First-principles data

compound, symmetry, case, measured, theory, remark, result
Zr6RuPd2, I4/mcm, -, -, DFT-r2SCAN, -, shear modulus 12 GPa; Young's modulus 35 GPa
trigonal La₃EuO₄Se₂, "P3m1, #156", -, -, DFT-r2SCAN, the magnetic order is undecided, net moment 0.60 μB/atom
orthorhombic MoNiSi, "Imma, #74", -, -, DFT-r2SCAN, -, net moment 0.00 μB/atom
Ba2LaBiSe2, I4/mmm, -, -, DFT-PBE, -, computed band gap 0.11 eV
tetragonal Ti₈Co₁₆Ga₃Ge₄C₂, "I4/mmm, #139", -, -, DFT-r2SCAN, -, volume 11.8 Å³/atom
tetragonal EuRhPd, "P4₁22, #91", -, -, DFT-r2SCAN, -, density 10.65 g/cm³; energy above competing phases 8 meV/atom; cohesive energy 4.53 eV/atom; states at Fermi level 1.18 per eV per atom
monoclinic PdRhTe₂I₂, "C2/m, #12", -, -, r²SCAN+rVV10, -, energy of formation -0.37 eV/atom
tetragonal Fe₂CoSi, "P4/nmm, #129", -, -, DFT-r2SCAN, -, volume 10.9 Å³/atom
Tl2CdSnSe4, Cmcm, -, Tl2CdSnSe4 (I-42m): band gap = 1.39 eV (optical), DFT-HSE06, -, computed least direct gap 1.13 eV
rhombohedral CaMnTc₂O₆, "R3, #146", -, -, r²SCAN+U, -, largest atomic moment 4.19 μB; magnetisation 0.51 T; lead of parallel spins over the best other order -182 meV per magnetic atom
orthorhombic LuIrGa, "Pnma, #62", no spin, -, DFT-r2SCAN, -, bulk modulus 142 GPa
tetragonal zinc germanium nitride (ZnGeN₂), "P4̄m2, #115", -, "ZnGeN2 (Pna21): band gap = 3.2 eV (powder, diffuse reflectance at room temperature)", DFT-HSE06, -, computed band gap 2.50 eV
calcite-type VBO3, R-3c, transition: Curie, -, "r²SCAN fit to orders, mean field", -, mean-field Curie temperature by the fit to orders 122 K
orthorhombic ordered RaI₀.₅Br₁.₅, "Pmn2₁, #31", -, -, r²SCAN+rVV10, -, volume 37.7 Å³/atom
cubic Sc₂Si, "Fm3̄m, #225", -, -, DFT-PBE, -, net moment 0.00 μB/atom
AgBiI4, P2/m, -, -, r²SCAN+rVV10, -, volume 37.8 Å³/atom